crystal	symmetry	system	observed	theory	result
ScFe2	Fd-3m	(211) surface	-	DFT (r2SCAN)	surface energy 2.10 J/m²
orthorhombic FeNi2Ge3	Pnma, no. 62	-	-	DFT (r2SCAN)	lead of parallel spins over the best other order -65 meV per magnetic atom
MgBe8C3N2	I-4m2	-	-	hybrid DFT (HSE06)	calculated least direct gap 2.60 eV
β-indium monoselenide	-	-	band gap = 1.34 eV (as the energy of the lowest free exciton, at 17 K, by optical absorption, on a single crystal)	hybrid DFT (HSE06)	calculated band gap 1.20 eV
monoclinic BaLaCoRuO6	P2_1, no. 4	double counting: following, kelvin: 600	-	PBEsol+DMFT at 600 K	magnetic ions' share of the states at the poorer edge of that gap 41 %
monoclinic Hf7Si	P2_1/m, no. 11	-	-	DFT (r2SCAN)	formation energy -0.23 eV per atom
monoclinic Ga3ZrO6	C2/m, no. 12	-	-	DFT (r2SCAN)	formation energy -2.46 eV per atom
monoclinic MnOs2O6	C2/m, no. 12	-	-	DFT (r2SCAN)	volume 10.0 Å³ per atom
cubic NiCu3	Pm-3m, no. 221	-	Cu0.75Ni0.25 (alloy, Fm-3m): band gap = 0 eV (metallic, no gap)	PBEsol+DMFT at 600 K with a fixed double counting, paramagnetic	paramagnet's gap by DMFT 0.0 eV; mass enhancement by DMFT 1.30; electronic heat capacity coefficient γ by DMFT, per formula unit 5.6 mJ/(mol K²); largest instantaneous local moment along one axis by DMFT 0.95 μB; paramagnet's largest lasting local moment along one axis by DMFT 0.10 μB
monoclinic Mn11W3N14(101) surface	C2, no. 5	-	-	DFT (r2SCAN)	surface energy 1.92 J/m²
triclinic K2SiC23N(PF6)F6	P1, no. 1	-	-	r2SCAN+rVV10	bulk modulus 84 GPa
orthorhombic Hf3P2S3	Cmcm, no. 63	-	-	r2SCAN+rVV10	calculated band gap 0.44 eV
orthorhombic BiMoO4	Cmc2_1, no. 36	-	-	r2SCAN+rVV10	density 7.88 g/cm³; energy above competing phases 72 meV/atom; cohesive energy 5.14 eV/atom; states at Fermi level 0.26 per eV per atom
orthorhombic Li4GeS4 (lithium thiogermanate)	Pnma, no. 62	anion: S, start: crystal	-	DFT (r2SCAN)	energy of hydrolysis to H2S -0.01 eV per H₂O
monoclinic PtWSe4	P2_1/m, no. 11	-	-	r2SCAN+rVV10	net magnetic moment 0.00 μB per atom
monoclinic CaBi2SiO6	C2/c, no. 15	-	-	DFT (r2SCAN)	volume 15.0 Å³ per atom
cubic MgTe (magnesium telluride)	Pm-3n, no. 223	compare: structure	-	LDA against the same structure relaxed again	energy in LDA above the lower structure in its try's report 116 meV per atom
tetragonal Co2Be(107) surface	I4/mmm, no. 139	-	-	DFT (r2SCAN)	surface energy 2.73 J/m²
monoclinic SnNb2O7	C2/c, no. 15	-	-	r2SCAN+rVV10	density 5.79 g/cm³; energy above competing phases 4 meV/atom; cohesive energy 6.33 eV/atom
trigonal ZrSi2N4	P-3m1, no. 164	-	-	hybrid DFT (HSE06)	calculated band gap 1.95 eV
triclinic Y2Zr2O7 (yttrium zirconate)	P-1, no. 2	-	-	DFT (r2SCAN)	density 5.48 g/cm³; energy above competing phases 13 meV/atom; cohesive energy 7.41 eV/atom
cubic CuCoO2	I2_13, no. 199	-	-	r2SCAN+U	net magnetic moment 0.00 μB per atom
tetragonal Zr2Fe2Sn	P4/mbm, no. 127	-	-	DFT (r2SCAN)	volume 18.0 Å³ per atom
tetragonal TeClF3	P4_1, no. 76	-	-	diffusion Monte Carlo on cohesion (with LDA's fixed nodes)	cohesive energy by diffusion Monte Carlo 2.74 eV per atom